r²SCAN run on CuSiTa (P4/nmm), (110)-oriented surface finished: workfunction = 4.50 eV
HSE06+D3 run on copper antimony ditelluride (CuSbTe2) (Pnma) finished: net magnetic moment μ = 0.00 μB per atom
r²SCAN+rVV10 run on chalcopyrite-type zinc tin antimonide, temperature: 300 finished: LTC in the direction of easiest heat flow at room temperature from the phonon Boltzmann equation at the r2SCAN level = 12.62 W/m-K, average lattice thermal conductivity κL at room temperature without isotope scattering (Boltzmann transport equation, r2SCAN) = 12.68 W/m-K, four-phonon contribution to the total scattering rate of heat-carrying phonons at room temperature (BTE, r2SCAN) = 15.3 %, phonon mean free path at which the normalized cumulative κL reaches 0.5 (BTE with r2SCAN, T = 300 K) = 188.8 nm, lattice thermal conductivity along the a axis at room temperature from the Boltzmann transport equation with r2SCAN = 12.62 W/m-K, lattice thermal conductivity along the b axis at room temperature (BTE, r2SCAN) = 12.62 W/m-K [experiment: thermal conductivity 4.1 W/(m K) (polycrystal, 85% dense, 295 K, less the electrons' part, laser flash)]
Boltzmann equation in PET-MAD, on a structure that the potential relaxed and DFT didn't run on GaGe2LiN4 (Pmn2_1), temperature: 300 finished: κC/(κP + κC) at room temperature (phonon BTE, ML potential) = 0.22 %, four-phonon scattering fraction for heat-carrying phonons at room temperature (BTE, MLIP) = 1.7 %, cutoff MFP giving half of the total lattice thermal conductivity at room temperature by the BTE with a machine-learned force field = 255.0 nm, aa component of the lattice thermal conductivity tensor at room temperature (phonon Boltzmann equation, ML interatomic potential) = 68.27 W/m-K, lattice thermal conductivity along the b axis at room temperature from the Boltzmann transport equation with a machine-learning potential = 52.13 W/m-K, c-axis lattice thermal conductivity at room temperature from the Boltzmann transport equation with a machine-learned potential = 68.86 W/m-K
r²SCANh run on AlCuLa2O6 (R-3) finished: computed VBM–CBM gap = 2.15 eV
r²SCAN+U, with HSE06's ε∞ run on CaFe2Na3O12P3 (R-3c) finished: εs = 10.2
r²SCAN+rVV10 run on InSiTe3 (P-31m) finished: theoretical density = 5.58 g/cc, energy relative to the most stable decomposition products = -40 meV per atom, cohesion energy = 3.29 eV atom⁻¹
r²SCAN run on Ca2P2Y (P-3m1) finished: V/N = 29.8 Å³ per atom
ensemble Monte Carlo (on r²SCAN's valleys corrected by HSE06) run on ordered In0.2Al0.8P (I-4) finished: drift velocity of electrons in an electric field of 100 kV/cm = 1.30 10⁷ cm/s
r²SCAN run on Nb3Ni2V (Fmm2) finished: bulk modulus B0 = 187 GPa
r²SCAN run on C14 Laves phase ScTc2 (P6_3/mmc), spin-orbit: if heavy finished: r2SCAN logarithmically averaged phonon energy ħω_log, with the spin-orbit coupling correction if any = 12.1 meV, intrinsic London penetration depth = 73 nm, ξ_clean (r²SCAN, incl. spin-orbit coupling correction, if any) = 7 nm, relative spread of the superconducting gap over the Fermi surface (r2SCAN, with any SOC correction) = 48 %, λ × mean-squared phonon energy from r2SCAN (SOC correction included, if any) = 434 meV²
r²SCAN run on AlSc2Tc (Fm-3m), (210)-oriented surface finished: specific surface energy = 1.72 J/m²
r²SCAN run on O8PbPt6 (Pm-3) finished: theoretical density = 13.20 g/cc, energy relative to the most stable decomposition products = 67 meV per atom, cohesion energy = 4.58 eV atom⁻¹, density of states at the Fermi energy = 0.37 per eV per atom
r²SCAN run on Lu5Y5Ni4Pt4Cu2Pb2Sb8 (I-4) finished: computed direct gap Eg^dir = 0.17 eV
r²SCAN, of the electrons alone, at long wavelengths run on B2GeO6Sr (R-3) finished: optical birefringence = 0.113, refractive index = 1.745
Boltzmann equation in r²SCAN+rVV10 run on GeSi3S8 (P-4), temperature: 300 finished: r²SCAN+rVV10 κl,avg at room temperature = 9 W/m-K, minimum over directions of the lattice thermal conductivity κl at room temperature from r2SCAN Boltzmann transport = 8.22 W/m-K, κL anisotropy (max/min) at room temperature from the r²SCAN phonon BTE = 1.27, average frequency-normalised phonon linewidth at room temperature (Boltzmann transport, r2SCAN) = 0.60 %, coherence fraction κC/(κP + κC) at room temperature from r2SCAN BTE calculations = 1.00 %
r²SCAN run on ordered Cd0.5Zn0.5Sb0.5As0.5 (P2_12_12_1) finished: theoretical density = 6.44 g/cc, energy relative to the most stable decomposition products = 45 meV per atom, cohesion energy = 2.11 eV atom⁻¹
HSE run on LaCu2O4 (C2/c) finished: mean free path above which phonons carry half of the heat at room temperature (Boltzmann transport, HSE06) = 72.0 nm, relative weight of the four-phonon channel in the scattering of phonons that carry heat, from HSE06-based Boltzmann transport at room temperature = 3.0 %
r²SCAN run on C3N2Nb2Ti3 (R-3m) finished: V/N = 10.3 Å³ per atom
r²SCAN run on GeSrZn4 (P-6m2), (21-31)-oriented surface finished: specific surface energy = 0.68 J/m²
r²SCAN+U run on Cd3MnO4 (Cmmm) finished: ΔEf = -1.47 eV atom⁻¹
r²SCAN run on As2O9Si3 (P-62c) finished: ΔEf = -2.34 eV atom⁻¹
r²SCAN run on Al2Cr3Ge4 (Pmmn) (remark: the magnetic order is undecided) finished: net magnetic moment μ = 0.78 μB per atom
Eliashberg theory (on r²SCAN's linear response, with PBEsol's spin-orbit correction) run on MoNW (P-42_1m), spin-orbit: if heavy finished: ξ_clean (r²SCAN, incl. spin-orbit coupling correction, if any) = 1034 nm, λ × mean-squared phonon energy from r2SCAN (SOC correction included, if any) = 424 meV²
r²SCAN run on Ba3SrSi4 (Pmm2) finished: net magnetic moment μ = 0.00 μB per atom
r²SCAN run on beta-tellurium trioxide, (21-31)-oriented surface finished: ionization potential = 6.33 eV
GGA-PBEsol run on Li12MgZn12In4Ge16 (I-43m) finished: bulk modulus B0 = 52 GPa
r²SCAN+U run on MnO12V5 (C2/m) finished: net magnetic moment μ = 0.44 μB per atom
r²SCAN run on lithium gallate (LiGaO2) (Pna2_1) finished: ΔEf = -2.22 eV atom⁻¹
AMSET without the carriers' screening of phonons (r²SCAN's bands fitted to HSE06's, with spin-orbit coupling) run on AgAlHg2Te4 (Pc), temperature: 300, bands: hse06, carriers: electrons, doping: 19 finished: μe (AMSET, 300 K) = 591 cm²/(V s), AMSET electron mobility along the second-best axis at room temperature = 595 cm²/(V s), polar optical phonon (POP) fraction of intrinsic electron scattering at room temperature = 98 %, intrinsic electron–polar-phonon scattering rate at room temperature = 33.6 per ps, AMSET carrier mobility at an n-type doping level of 10¹⁹ cm⁻³ and T = 300 K = 362 cm²/(V s), n-type electrical conductivity from AMSET at a carrier density of 10¹⁹ cm⁻³ and T = 300 K = 580 S/cm
r²SCAN run on Dy2Au2In (P4/mbm) (remark: 4f levels left out) finished: computed VBM–CBM gap = 0.00 eV
r²SCAN+U run on CrLi2O3 (C2/c) finished: maximum atomic magnetic moment μ_max = 1.57 Bohr magnetons, saturation magnetization = 0.00 T, ferromagnetic stabilization energy relative to the lowest competing magnetic order = -2 meV per magnetic atom